DFT results

[DFT (r2SCAN)] Hf3 Rh1 S6 [R-3]: volume = 19 Å³ per atom
[DFT (PBEsol)] Br2 Cs1 In1 [C2/c]: volume = 41 Å³ per atom
[PET-OMAD-S+D3(BJ) (machine-learned potential)] Mo1 S4 Te2 W2 [Cm]: volume = 19 Å³ per atom
[DFT (PBEsol)] BaPdZn2 [Cmcm]: volume = 22 Å³ per atom
[SevenNet-0 (machine-learned potential)] Cl2 Cs2 F4 Pt1 [I4/mmm]: volume = 24 Å³ per atom
[PET-MAD-S 1.6 (machine-learned potential)] Ga1 Y9 Zn2 [Cmmm]: volume = 28 Å³ per atom
[DFT (PBEsol)] Ta2Mo4BC3 [Amm2]: volume = 11 Å³ per atom
[hybrid DFT (HSE06)] Mo2 Nb3 W2 [Fmmm]: volume = 16 Å³ per atom
[GFN1-xTB (tight binding)] wurtzite SiGe [P63mc]: volume = 23 Å³ per atom
[hybrid DFT (HSE06)] Br1 Cl5 Rb2 Ti1 [I4mm]: volume = 30 Å³ per atom
[DFT (PBEsol)] Cr1 Mo2 N6 Nb3 [C2/m] (remark: not the ground state; doubtful): volume = 10 Å³ per atom
[r2SCAN+D3(BJ)] SrPtPoO6 [P312]: volume = 15 Å³ per atom
[SevenNet-l3i5 (machine-learned potential)] As1 In6 P5 [C2]: volume = 27 Å³ per atom
[MACE-MPA-0 (machine-learned potential)] cubic LAO [Pm-3m]: volume = 11 Å³ per atom; vs measured: volume = 11.11 Å³/atom (diffraction)
[DFT (r2SCAN)] Hf1 Se3 Zr1 [R-3]: volume = 23 Å³ per atom
[MACE-MPA-0 (machine-learned potential)] C1 Ge2 Si1 [Pmn21] (remark: doubtful: it relaxed to a cell whose proportions differ from the given one's by over 8%): volume = 16 Å³ per atom